## GaAlAsSb in #25, uniaxially strained by -1.5% along [100]
PBEsol results
atomic volume: 26 A^3/atom

## Zn₂GeSiN₄ in #4, +1.5% (001) biaxial strain
PBEsol results
atomic volume: 11 A^3/atom

## Si5C in I-4m2, -2% uniaxial strain along [001]
r2SCAN results
atomic volume: 16 A^3/atom

## hcp elemental iron in #194, uniaxially strained by -1.5% along [112̄0]
EAM (force field) results
atomic volume: 12 A^3/atom
lab value: unstrained Fe (Im-3m): volume 11.77 Å³/atom (300 K, diffraction)

## SrHfO3 in Pm-3m, at 20 GPa
rSCAN results
atomic volume: 13 A^3/atom

## NaLiNb₂O₆ (sodium lithium niobium oxide) in #146
r2SCAN results
atomic volume: 11 A^3/atom

## MgZnSSe in #25, uniaxially strained by -1% along [001]
PBE results
atomic volume: 23 A^3/atom

## ZrTiSi2 in Cmmm
r2SCAN results
atomic volume: 16 A^3/atom